- Mg4Rh3PtGa (space group Amm2, orthorhombic): r2SCAN cell volume per atom 15.2 Å³/atom
- Li3La2P3 (space group R-3m, rhombohedral): r2SCAN+rVV10 cell volume per atom 20.2 Å³/atom
- LiMgPO4 (space group Cmcm, orthorhombic): r2SCAN cell volume per atom 9.7 Å³/atom; vs experiment: LiMgPO4 (Pnma): volume = 10.05 Å³/atom (diffraction)
- ZrSi3 (space group Cmcm), no spin: r2SCAN cell volume per atom 18.0 Å³/atom
- B20 PtAl: r2SCAN cell volume per atom 14.5 Å³/atom
- Ba2(O2)Cl2 (space group C2/m, monoclinic): vdW-DF-cx cell volume per atom 24.3 Å³/atom
- Nb4NiP (space group P4/mcc, tetragonal): r2SCAN cell volume per atom 15.6 Å³/atom
- ZnGaTeI (space group P-3m1, trigonal): r2SCAN+rVV10 cell volume per atom 31.0 Å³/atom
- cubic LuH2, non-spin-polarized: r2SCAN cell volume per atom 10.4 Å³/atom; vs experiment: LuH2 (Fm-3m): volume = 10.62 Å³/atom (diffraction)
- Tl3IBr2 (space group P4/mmm): r2SCAN+rVV10 cell volume per atom 32.7 Å³/atom
- SnCl2F2 (space group I4/mmm): rev-vdW-DF2 cell volume per atom 24.3 Å³/atom
- HgZnGeS4 (space group I-4, tetragonal): r2SCAN+rVV10 cell volume per atom 21.9 Å³/atom
- PaOS (space group P4/nmm, tetragonal): PBE cell volume per atom 16.4 Å³/atom
- Ru2Os2B3 (space group R3m, rhombohedral): r2SCAN cell volume per atom 10.7 Å³/atom
- ScSn2 (space group I41/amd): r2SCAN cell volume per atom 23.8 Å³/atom
- Eu2PaO4Cl (space group P4/mmm, tetragonal): r2SCAN cell volume per atom 16.9 Å³/atom
- SrZnF4 (space group I41/amd): r2SCAN cell volume per atom 16.6 Å³/atom; vs experiment: SrZnF4 (I41/a): volume = 14.42 Å³/atom (diffraction)
- GaTi4VO12 (space group Cmm2, orthorhombic): r2SCAN+rVV10 cell volume per atom 10.2 Å³/atom
- elpasolite Rb2NaYF6 (space group Fm-3m, cubic): r2SCAN cell volume per atom 17.2 Å³/atom; vs experiment: volume = 17.59 Å³/atom (diffraction)
- InAsO4 (space group I4_1/amd, tetragonal): r2SCAN+rVV10 cell volume per atom 12.0 Å³/atom
- NbRh11 (space group P-62m, hexagonal): PBE cell volume per atom 14.3 Å³/atom
- BaAgSF (space group Cmme): r2SCAN cell volume per atom 22.3 Å³/atom
- LaNCl (space group C2/m, monoclinic): r2SCAN+rVV10 cell volume per atom 20.1 Å³/atom
- SrHfO3 (space group Pnma, orthorhombic): r2SCAN+rVV10 cell volume per atom 13.5 Å³/atom
- PbCdTeO6 (space group P-31c, trigonal): r2SCAN+rVV10 cell volume per atom 13.2 Å³/atom
- Tl2Sr3Pb2F12 (space group Cm, monoclinic): r2SCAN cell volume per atom 18.7 Å³/atom
- BaCu2SeS (space group Pnma, orthorhombic): r2SCAN+rVV10 cell volume per atom 20.1 Å³/atom
- Ti4GaSi7 (space group I-4m2, tetragonal): r2SCAN cell volume per atom 14.4 Å³/atom
- strontiofluorite (SrF2): r2SCAN cell volume per atom 16.2 Å³/atom; vs experiment: volume = 15.54 Å³/atom (diffraction)
- DyPtSn (space group P-62m, hexagonal): r2SCAN cell volume per atom 21.5 Å³/atom
- tetragonal TaO(PO4): r2SCAN+rVV10 cell volume per atom 11.6 Å³/atom; vs experiment: TaO(PO4) (P21/c): volume = 14.08 Å³/atom (diffraction)
- Sr2SnO4 (space group Pbam, orthorhombic): r2SCAN cell volume per atom 14.8 Å³/atom